YCu (space group Pm-3m) was studied in PET-OMat-S (machine-learned potential), where its incompressibility equals 70 GPa. As measured, it has a bulk modulus of 70.1 GPa (single crystal, from measured single-crystal elastic constants). Within SevenNet-l3i5 (machine-learned potential), monoclinic AlGaO5Sn (space group P2/m) is found to have an incompressibility of 150 GPa. Na2HCl (space group R-3m) was studied in PET-MAD-S 1.6 (machine-learned potential), where its incompressibility equals 22 GPa. hexagonal tungsten mononitride (space group P-6m2) was studied in PET-MAD-S 1.6 (machine-learned potential), where its incompressibility equals 350 GPa. As measured, it has a bulk modulus of 342 GPa (powder, hydrostatic volume compression). trigonal AlInN3Sc (space group P3m1) was studied in GGA-PBEsol, where its incompressibility equals 213 GPa. Within MACE-MPA-0 (machine-learned potential), cubic BiO3Ti (space group Pm-3m) is found to have an incompressibility of 182 GPa. Within MACE-MPA-0 (machine-learned potential), inverse perovskite OPbSr3 is found to have an incompressibility of 45 GPa. cubic Al4Ni3Rh (space group Im-3m) was studied in GGA-PBE, where its incompressibility equals 167 GPa. orthorhombic ordered In0.75Al0.25P0.5Sb0.5 (space group Amm2) was studied in GGA-PBE, where its incompressibility equals 49 GPa. Within PET-OMat-S+D3(BJ) (machine-learned potential), In4TeSe2S (space group P3m1) is found to have an incompressibility of 29 GPa. Within GGA-PBEsol, tetragonal BrNPt2 (space group P-4m2) is found to have an incompressibility of 138 GPa. tetragonal C3Si2Ti (space group I-4m2) was studied in PET-OMat-S (machine-learned potential), where its incompressibility equals 184 GPa.